Simulation summary

[PBEsol+D3(BJ)] InAgTeS in No. 24, +2% uniaxial deformation along [100]: energy difference ΔE with respect to the unstrained lattice = 0.640 meV atom⁻¹, uniaxial stress (tension positive) = 0.406 GPa
[HSE06 hybrid DFT] ilmenite-type TiZnO3: electron band mass = 2.75 mₑ
[r2SCAN meta-GGA] Bi2CuS4 in No. 12: formation enthalpy = -0.33 eV atom⁻¹
[SCAN+rVV10] FeHf3 in No. 63: N(E) within ~0.2 eV of EF = 1.066 states/eV per atom
[AM05] Ni7VGe2 in No. 139: V/N = 12.2 A^3/atom
[MS-B86bl] NaRuFeP2 in I-4m2: N(E) within ~0.2 eV of EF = 0.621 states/eV per atom
[HSE06 hybrid DFT] FeIn2SnO6 in R-3, spins alternating (10-10) planes: net magnetic moment μ = 0.00 μ_B/atom
[N12] Ga6InP3Sb4 in No. 160: formation enthalpy = -0.13 eV atom⁻¹
[HSE06 hybrid DFT] NiCo5Fe2 in No. 139, -3% [001] uniaxial strain, lateral dimensions fixed: theoretical VBM–CBM gap = 0.00 eV
[r²SCAN-L] Ni6Fe in No. 166: net magnetic moment μ = 0.92 μ_B/atom
[PET-OMat-S (machine-learned potential)] CrMnWReTa4 in No. 25: formation enthalpy = -0.20 eV atom⁻¹
[DFT-LDA] Ru3Ge in No. 225: net magnetic moment μ = 0.26 μ_B/atom
[optB88-vdW] Al3Ga4N4As3 in No. 44 (remark: doubtful: it includes the strain energy of another functional's geometry): formation enthalpy = -0.57 eV atom⁻¹
[r²SCAN+D3(BJ)-ATM] AlRu4Nb2Ti in No. 166, biaxially strained by +1% in the (0001) plane: N(E) within ~0.2 eV of EF = 0.381 states/eV per atom, energy difference ΔE with respect to the unstrained lattice = 3.760 meV atom⁻¹, avg. in-plane stress (+ = tension) = 4.064 GPa
[DFT (PBEsol)] Y3MnAl3SiGe in P-6, spins ferromagnetic: a = 6.858 Å, cell length c = 4.170 Å, crystal density = 4.920 g/cm^3, nearest-neighbor distance averaged over all atoms = 2.709 Å
[HSE12s] CuPtCoTi in No. 47, external pressure of 6 GPa: N(E) within ~0.2 eV of EF = 0.213 states/eV per atom, average Fermi velocity = 4.757 10⁵ m/s
[EAM (force field)] TiTa in No. 129, biaxially strained by +1.5% in the (100) plane: energy difference ΔE with respect to the unstrained lattice = 3.040 meV atom⁻¹, avg. in-plane stress (+ = tension) = 1.836 GPa
[rMS-RPBEl] Rb2NaCoH6 in P-3m1, +3.6% shear strain between [0001] and [1-100]: median energy of optical excitations = 7.100 eV, energy difference ΔE with respect to the unstrained lattice = 0.301 meV atom⁻¹, shear stress σs = 0.160 GPa
[DFT-LDA] Zr3GeAs in No. 63: N(E) within ~0.2 eV of EF = 0.752 states/eV per atom
[DFT (PBEsol)] ZnHg3Te4 in No. 7: relative energy vs. I-42m ordering = 4.168 meV atom⁻¹
[TASK] InS in Pnnm, +1.5% uniaxial strain along [001], other dimensions held (remark: doubtful: a control may not isolate what it is meant to, or may not be quite as described): electron band mass = 0.78 mₑ; vs measured: unstrained InS (orthorhombic, Pnnm): electron mass 0.4 m_e
[SCAN+rVV10] C2N2Se in Cmce, at 2 GPa: V/N = 17.5 A^3/atom; vs measured: C2N2Se (Pbca) at ambient pressure: volume 18.94 Å³/atom (200 K, diffraction)
[HSE06 hybrid DFT] AlKTe2 in No. 84, biaxially strained by -3% in the (001) plane: strain perpendicular to the (001) plane = 0.735 %
[Tersoff (force field)] Si7C in Pm, +3% biaxial strain in the (100) plane, other dimensions held: energy difference ΔE with respect to the unstrained lattice = 25.41 meV atom⁻¹, avg. in-plane stress (+ = tension) = 7.488 GPa
[DFT (PBEsol)] Sc5SeTe4 in No. 166: N(E) within ~0.2 eV of EF = 0.694 states/eV per atom, Hill-averaged shear modulus GH = 33.60 GPa, Young's modulus (Voigt–Reuss–Hill average) = 87.42 GPa, elastic tensor component C11 = 115.6 GPa, elastic tensor component C12 = 40.89 GPa, elastic tensor component C13 = 61.94 GPa
[PET-OMat-S (machine-learned potential)] AlGa2PAs2 in No. 156, external pressure of 3 GPa: V/N = 21.8 A^3/atom
[DFT (PBEsol)] KCsSeF6 in No. 149: median energy of optical excitations = 8.209 eV
[DFT (PBEsol)] YGeSi in No. 63: N(E) within ~0.2 eV of EF = 0.427 states/eV per atom, Hill-averaged shear modulus GH = 53.45 GPa, Young's modulus (Voigt–Reuss–Hill average) = 132.2 GPa, isotropic Poisson ratio (VRH) = 0.237, longitudinal sound speed in the polycrystalline material = 5.440 km/s, S-wave velocity of the polycrystalline material = 3.196 km/s
[PET-OMat-S (machine-learned potential)] AgPd4Ca2Sb3 in No. 115: formation enthalpy = -0.66 eV atom⁻¹
[HSE06 hybrid DFT] Co3Fe3Mn in No. 42, +2.4% [010] uniaxial strain, lateral dimensions fixed: net magnetic moment μ = 2.64 μ_B/atom
[AM05] Ru3CuNi2Pt2 in No. 107: N(E) within ~0.2 eV of EF = 1.504 states/eV per atom
[HSE03] MoZr2Si2 in No. 12: theoretical VBM–CBM gap = 0.00 eV